MACE-MPA-0 (machine-learned potential) gives NaRhO<sub>2</sub> (R-3m) (cell parameters taken from CuRhO<sub>2</sub>) a lowest optical phonon at the zone centre (negative if imaginary) of -188.9 cm⁻¹. DFT (PBEsol) gives Nb₂WCN₂ (#156) a lattice constant a of 2.923 Å, a lattice constant c of 8.567 Å, a density of 10.73 g/cm³ and a mean distance to the nearest neighbour of 2.188 Å. GW (G₀W₀@PBE) predicts that SnSi3 (P-4m2) has a calculated smallest direct gap of 0.932 eV. r2SCAN meta-GGA gives C15 ZrV<sub>2</sub> (Fd-3m) (cell parameters taken from ZrMo<sub>2</sub>) (remark: without LO-TO splitting) a highest zone-center phonon frequency of 146 cm⁻¹. MS2 gives 4H-ZnS (initial space group P63mc) an energy relative to the zinc blende structure of 1.27 meV/atom. revPBE predicts that NbIr<sub>3</sub> (Pm-3m) has a density of states within about 0.2 eV of the Fermi level of 0.412 states/eV per atom and a mean Fermi velocity of 5.898 10⁵ m/s. As measured, PbSe (NaCl type, Fm-3m) at ambient pressure has a zone-centre TO phonon of 44 cm⁻¹ (77 K). DFT (PBE) gives rock-salt PbSe (Fm-3m) (at 2 GPa) (remark: without LO-TO splitting) a highest zone-center phonon frequency of 52 cm⁻¹. When NbN (P63/mmc) at ambient pressure is measured, the volume is 10.55 Å³/atom (diffraction). r2SCAN meta-GGA gives δ′-NbN (P6<sub>3</sub>/mmc) (at 4 GPa) a volume of 10.5 Å³ per atom. Experiment gives unstrained AlAs (F-43m) an electron mass of 0.35 m_e (density-of-states, approximate). PBE+D3 predicts that AlAs (-0.8% (111) biaxial strain) has a mean electron effective mass of 0.32 electron masses. DFT (PBE) gives hexagonal Li3Sb (P63/mmc) a mean electron effective mass of 0.29 electron masses. r2SCAN meta-GGA gives delafossite CuInO<sub>2</sub> (R-3m) (at 9 GPa) a calculated band gap of 0.89 eV. Measurements on MgTe (P63mc) find a volume of 33.00 Å³/atom (diffraction). PW91 predicts that wurtzite MgTe has a volume of 34.3 Å³ per atom. DFT-LDA predicts that nickeline (NiAs) (P63/mmc) (at 8 GPa) has a density of states within about 0.2 eV of the Fermi level of 0.493 states/eV per atom and a mean Fermi velocity of 6.201 10⁵ m/s. rSCAN gives NaN<sub>3</sub> (R-3m) a calculated smallest direct gap of 4.836 eV. Experimentally, unstrained BN (phase not stated) has a band gap of 6.4 eV (300 K, indirect). GW (G₀W₀@PBEsol) predicts that w-BN (P63mc) (+1.6% biaxial strain in the (11-20) plane) has a calculated band gap of 6.65 eV. When In0.5Ga0.5N (alloy, wurtzite, P63mc) is measured, the band gap is 1.75 eV (film, 295 K, optical absorption). DFT (PBEsol) predicts that InGaN2 (P-4m2) has a calculated band gap of 0.32 eV. DFT (PBEsol) predicts that TiNbCP (P4/mmm) (remark: doubtful) has an elastic constant C12 of 180.0 GPa. DFT (PBEsol) gives TaNb (P4/nmm) an elastic constant C13 of 152.1 GPa, an elastic constant C33 of 281.0 GPa, an elastic constant C44 of 43.02 GPa, a Drude plasma energy (mean over directions) of 8.396 eV, a Drude plasma energy (in the basal plane) of 8.293 eV and a Drude plasma energy (along c) of 8.599 eV. Experimentally, ZnGeN2 (alloy, P63mc) has a refractive index of 2.35 (film, at 632.8 nm, rutile prism coupling). DFT (PBEsol) gives ZnGeN<sub>2</sub> (R-3m) (remark: doubtful) a mean electronic relative permittivity of 8.634 and a long-wavelength refractive index (mean over directions) of 2.938. PW91 gives Li<sub>2</sub>CN<sub>2</sub> (I4/mmm) (at 9 GPa) a mean electron effective mass of 0.68 electron masses. DFT (PBEsol) predicts that HfZrSiN<sub>3</sub> (I4mm) has a volume of 10.6 Å³ per atom. HSE06@PBE predicts that GaAlSb<sub>2</sub> (P-4m2) has a calculated band gap of 1.29 eV. When NaCl (Fm-3m) is measured, the highest zone-centre phonon is 164 cm⁻¹ (film, far-infrared transmission). DFT (PBEsol) gives NaCl (remark: without LO-TO splitting) a highest zone-center phonon frequency of 171 cm⁻¹. Measurements on TiCu2Al (Fm-3m) find a volume of 13.66 Å³/atom (diffraction). r2SCAN meta-GGA predicts that TiCu2Al (Fm-3m) has a volume of 13.4 Å³ per atom.